ordered GeS0.5Te0.5 in Cc
functional: DFT-HSE06
calculated maximum gap around the Fermi energy: 0.726 eV
calculated energy of the lowest unoccupied state relative to the highest occupied state: 0.726 eV

Ag3PO4 (silver phosphate) in R3c
functional: DFT-HSE06
calculated maximum gap around the Fermi energy: 2.313 eV
calculated energy of the lowest unoccupied state relative to the highest occupied state: 2.313 eV

In2Ga3AlAs6 in Pmm2
functional: DFT-HSE06
calculated maximum gap around the Fermi energy: 1.045 eV
calculated energy of the lowest unoccupied state relative to the highest occupied state: 1.045 eV

LiI (lithium iodide) in Fm-3m, S_I defect, 1 in 27
functional: AK13
calculated maximum gap around the Fermi energy: 6.571 eV
calculated energy of the lowest unoccupied state relative to the highest occupied state: 0.000 eV
experiment: undoped LiI (NaCl structure, Fm-3m): band gap = 6.1 eV

ordered Ta0.5Nb1.5O5 in P1, neutral V_Nb defect (site 2 of 3), 28-atom cell
functional: DFT-HSE06
calculated maximum gap around the Fermi energy: 4.074 eV
calculated energy of the lowest unoccupied state relative to the highest occupied state: 4.074 eV
net spin magnetization integrated over the cell: 1 Bohr magnetons
highest spin magnetic moment among all atomic sites: 0.414 Bohr magnetons

ordered SnS1.5Se0.5 in Cm, As_S defect (site 3 of 3), 5.56% As
functional: DFT-HSE06
calculated maximum gap around the Fermi energy: 0.608 eV
calculated energy of the lowest unoccupied state relative to the highest occupied state: 0.428 eV
net spin magnetization integrated over the cell: 1 Bohr magnetons
highest spin magnetic moment among all atomic sites: 0.276 Bohr magnetons

K2Cr2O7 (potassium dichromate) in C2/c, S_Cr defect, 1 in 8
functional: r2SCANh
calculated maximum gap around the Fermi energy: 3.669 eV
calculated energy of the lowest unoccupied state relative to the highest occupied state: 3.669 eV

Zn3In2Ge3N8 in Pm, neutral V_N defect (site 2 of 8), 32-atom cell
functional: DD-r2SCANH
remark: doubtful
calculated maximum gap around the Fermi energy: 0.736 eV
net spin magnetization integrated over the cell: 0.002 Bohr magnetons
highest spin magnetic moment among all atomic sites: 0.002 Bohr magnetons

ZnSiO3 (zinc metasilicate) in Ibam, Mn_Si defect, 1 in 8
functional: DFT-PBEsol
calculated maximum gap around the Fermi energy: 0.807 eV
calculated energy of the lowest unoccupied state relative to the highest occupied state: 0.807 eV

ZnHfN2 in P3m1, P_N defect (6-fold site), 1 in 18
functional: DFT-r2SCAN
calculated maximum gap around the Fermi energy: 2.186 eV
calculated energy of the lowest unoccupied state relative to the highest occupied state: 2.186 eV

Ga14Se7BiTe13 in P1
functional: MS-PBEl
calculated maximum gap around the Fermi energy: 1.147 eV
calculated energy of the lowest unoccupied state relative to the highest occupied state: 0.000 eV

NaAgF6 in R-3
functional: B3LYP
calculated maximum gap around the Fermi energy: 3.763 eV
calculated energy of the lowest unoccupied state relative to the highest occupied state: 3.763 eV

CuAsO4 in I-4, neutral Cu_As defect, 24-atom cell
functional: DD-r2SCANH
calculated maximum gap around the Fermi energy: 2.071 eV
calculated energy of the lowest unoccupied state relative to the highest occupied state: 2.071 eV
net spin magnetization integrated over the cell: 4 Bohr magnetons
highest spin magnetic moment among all atomic sites: 0.835 Bohr magnetons

orthorhombic CaTiO3 in Pnma, Ag substituting for Ti, 1 in 8
functional: DFT-HSE06
remark: doubtful
calculated maximum gap around the Fermi energy: 1.376 eV
net spin magnetization integrated over the cell: 0.500 Bohr magnetons
highest spin magnetic moment among all atomic sites: 0.200 Bohr magnetons
experiment: undoped CaTiO3 (orthorhombic perovskite, Pnma): band gap = 3.5 eV

KSb2Se4 in P-1
functional: DFT-HSE06
calculated maximum gap around the Fermi energy: 1.496 eV
calculated energy of the lowest unoccupied state relative to the highest occupied state: 1.496 eV

PbSnSeTe in P2/m, neutral V_Sn defect, 32-atom cell
functional: DFT-r2SCAN
calculated maximum gap around the Fermi energy: 0.341 eV
calculated energy of the lowest unoccupied state relative to the highest occupied state: 0.000 eV